First-principles data

[r2SCAN] tetragonal AgIn2AsTe2 (I-4m2, No. 119): average volume per atom = 32.1 A^3/atom
[r2SCAN] tetragonal indium bismuthide (InBi) (P4_2/mnm, No. 136): average volume per atom = 40.8 A^3/atom; vs expt.: InBi (P4/nmm): volume = 29.88 Å³/atom (diffraction)
[r2SCAN] PtAl7 (P2/m): average volume per atom = 15.4 A^3/atom
[HSE06] cubic Na4Ba3SrAs4 (P-43m, No. 215): average volume per atom = 34.0 A^3/atom